Computed values

AcLi2NaP2 (P-3m1)
functional: r2SCAN
computed minimum direct band gap: 1.546 eV

AgLi2F3 (P-3m1), under an applied pressure of 3 GPa
functional: r2SCANh
computed minimum direct band gap: 3.898 eV
median optical transition energy: 12.04 eV

lanthanum fluoride selenide (P6_3/mmc), biaxially strained by +1% in the (0001) plane
functional: HSE06@PBE
computed minimum direct band gap: 2.768 eV
observed: unstrained LaSeF (P63/mmc): band gap 2.81 eV (powder, diffuse reflectance)

C22H19NOSe (P1), at 2 GPa
functional: LDA
computed minimum direct band gap: 1.917 eV

RbCs3OI2 (Immm), biaxially strained by +2% in the (001) plane, cell otherwise fixed
functional: r2SCAN+rVV10
computed minimum direct band gap: 1.216 eV

MoWSn2S8 (P3m1)
functional: r2SCAN0
remark: doubtful: the step to a band edge, which was taken from another method's bands, may not hold here
computed minimum direct band gap: 2.156 eV

Be4CdS3Te2 (Imm2)
functional: HSE06
computed minimum direct band gap: 2.083 eV

SnCd2Pb2Se5 (P-1)
functional: LDA
computed minimum direct band gap: 0.825 eV

C18H16Cl2N4Pd (P-1), under an applied pressure of 1 GPa
functional: HSE06+D3
computed minimum direct band gap: 4.241 eV

ZrSrTeO6 (P312), under an applied pressure of 6 GPa
functional: DD-r2SCANH
computed minimum direct band gap: 6.108 eV
median optical transition energy: 12.84 eV

MgAl2GeO6 (P-3m1), -0.8% biaxial strain in the (0001) plane
functional: GW (G0W0 from HSE06)
computed minimum direct band gap: 3.541 eV

SnHfZrSe6 (P3m1), fixed ZrTiSnSe6 cell
functional: HSE12
computed minimum direct band gap: 1.741 eV

ZnMg2BN3 (P6_3/mmc)
functional: HSE06
computed minimum direct band gap: 2.103 eV
hole effective mass (harmonic mean over directions): 0.510 m_e

germanium carbide (P6_3/mmc), uniaxial [0001] strain of -1.2%
functional: rev-vdW-DF2
computed minimum direct band gap: 0.370 eV

Al3ScN4 (P-43m)
functional: LDA
computed minimum direct band gap: 3.676 eV

CdZnNaKSbAs (P3m1)
functional: r2SCAN+D3(BJ)
computed minimum direct band gap: 0.462 eV

Mg2CdBr6 (C2/m)
functional: r2SCAN+rVV10
computed minimum direct band gap: 4.062 eV

Zn4SSe3 (Pmm2)
functional: r2SCAN
computed minimum direct band gap: 1.984 eV

C6H7NO3 (P2_1/m), under an applied pressure of 3 GPa
functional: HSE03
computed minimum direct band gap: 3.923 eV

GaAl5P4Sb2 (Cm), on the lattice of GaAl5P4As2
functional: HSE06@PBE
computed minimum direct band gap: 1.275 eV

GaAl6ScN8 (P3m1)
functional: HSE06
computed minimum direct band gap: 4.372 eV

Cd8SeTe7 (R3m)
functional: r2SCAN
computed minimum direct band gap: 0.895 eV

lead tetrafluoride (C2/c)
functional: GW (G0W0 from r2SCAN)
computed minimum direct band gap: 3.201 eV

C4H21NO6 (P21/m)
functional: HSE06+D3(BJ)
computed minimum direct band gap: 6.232 eV

La2Zr2O7 (C2/m), -3% biaxial strain in the (001) plane
functional: r2SCAN
computed minimum direct band gap: 4.773 eV

ZnPb3Se4 (P-43m)
functional: HSEsol
computed minimum direct band gap: 1.518 eV
median optical transition energy: 4.377 eV

Al2GaScN4 (C2/m)
functional: HSE06
computed minimum direct band gap: 3.376 eV

SnTa2O6 (C2/m)
functional: HSE06
computed minimum direct band gap: 3.664 eV

Ga7AlTe2Se6 (P3m1)
functional: AK13
computed minimum direct band gap: 1.900 eV

Rb3BiAs6Se12 (P-3), on the lattice of K3BiAs6Se12
functional: r2SCAN+rVV10
computed minimum direct band gap: 1.908 eV

anti-CdCl2-type cesium oxide (R-3m), biaxially strained by +1.5% in the (0001) plane
functional: PBE0@PBE
computed minimum direct band gap: 3.607 eV
observed: unstrained Cs2O (R-3m): smallest direct gap 2.2 eV (powder, 4.2 K, optical absorption)

delafossite copper gallium oxide, [1-100], [0001] shear strain component = +3.38%
functional: GW (G0W0 from HSE06)
computed minimum direct band gap: 4.155 eV
observed: unstrained CuGaO2 (Pna21): band gap 1.47 eV (powder, diffuse reflectance absorption edge)